AlGa4N2As3 (R3m), on the lattice of Ga4AlN2P3 / HSE06 hybrid DFT / calculated band gap 0.0 eV
K5H4Br (Immm) / DFT-LDA / hole mass (harmonic mean over directions) 2.716 m_e
TiTaNb6 (Amm2), on the lattice of TiTaW6 / DFT (PBEsol) / density of states within about 0.2 eV of the Fermi level 1.407 states/eV per atom
delafossite CuGaO2 (R-3m), -0.5% biaxial strain in the (10-10) plane / HSE06 hybrid DFT (remark: without LO-TO splitting) / top optical phonon 740 cm-1; vs experiment: unstrained CuGaO2 (rhombohedral delafossite, R-3m): highest zone-centre phonon 729 cm⁻¹ (Raman spectroscopy)
TiHfS2Se2 (P2/m) / r2SCAN+D3(BJ) / volume 22 Å³/atom
Cd2Pb2SSe3 (Pm) / DFT (PBEsol) (remark: without LO-TO splitting) / top optical phonon 188 cm-1
AlN (F-43m), +4.5% uniaxial strain along [001] / DFT (PBEsol) / volume 11 Å³/atom; vs experiment: unstrained AlN (P63mc): volume 10.43 Å³/atom (diffraction)
Ru3Zn (P-6m2), +1% biaxial strain in the (10-10) plane / PET-OMat-S (machine-learned potential) / lowest optical phonon at the zone centre (negative if imaginary) 85.79 cm⁻¹
V2NiO6 (C2/m) / HSE06 hybrid DFT / energy of formation -2.2 eV/atom
AlB2-type TaB2 (P6/mmm), -2% uniaxial strain along [11-20] / HSE06 hybrid DFT / volume 9 Å³/atom; vs experiment: unstrained TaB2 (P6/mmm): volume 8.90 Å³/atom (diffraction)
In2GaZnAu4Ba2 (C222) / r2SCAN meta-GGA / energy of formation -0.6 eV/atom
Al3As2P (Imm2) / N12 / longitudinal speed of sound in a polycrystal 6.465 km/s / transverse speed of sound in a polycrystal 3.660 km/s / elastic Debye temperature 436.6 K
antifluorite Sr2Si, +1.6% biaxial strain in the (001) plane, other dimensions held / vdW-DF-cx / energy relative to the unstrained cell 4.416 meV/atom / mean in-plane stress, positive in tension 1.205 GPa
Ca2Mg2SeS3 (Amm2) / DFT-LDA / volume 22 Å³/atom
SnTlAgClF5 (P1) / r2SCAN meta-GGA (remark: doubtful) / hole mass (harmonic mean over directions) 7.466 m_e
V2ScLuO8 (I-4) / optB88-vdW / hole mass (harmonic mean over directions) 2.027 m_e